Simulation summary

Formula & Symmetry & Case & experimental value & Theory & Remark & Result \\
\hline
RuO2 (ruthenium dioxide) & Pa-3 & neutral oxygen-site vacancy, O-rich case, periodic cell with 24 atoms & - & MACE-MPA-0 (machine-learned potential) & - & E_form 3.05 eV \\
Pd2GeSi & P2_1 & (1 0 0) surface, film thickness 4.9 Å & - & DFT-r2SCAN & - & density of states N(E) averaged over approximately EF ± 0.2 eV 0.240 states/eV per atom \\
Cd3SSeTe & P3m1 & - & - & PET-OMat-S+D3(BJ) (machine-learned potential) & - & average volume per atom 29.4 A^3/atom \\
Ta2Nb3VN6 & P3 & - & - & DFT-r2SCAN & - & E_f -1.32 eV atom⁻¹ \\
bcc Fe & Im-3m & (110) surface, 8.0 Å film & - & DFT-PBE & - & magnetization M 2.54 μ_B/atom \\
vacancy-ordered double perovskite cesium hexabromoplatinate & - & (1 1 0) surface, film thickness 3.8 Å & bulk Cs2PtBr6 (Fm-3m): optical gap 1.88 eV (powder) & HSE06@PBE & - & calculated band gap 2.93 eV \\
Sc3GaBAlN6 & Cm & - & - & DFT-PBEsol & doubtful: the cell and its end members may not have kept one structure & Sc3Ga2AlN6–Sc3B2AlN6 mixing energy (Cm endmembers as reference) 15.01 meV per atom \\
orthorhombic tridymite (silica) & C222_1 & (1 1 0) surface, film thickness 4.4 Å & SiO2 (amorphous): electron affinity 0.9 eV (298 K) & HSE06@PBE & - & electron affinity (EA) 2.33 eV \\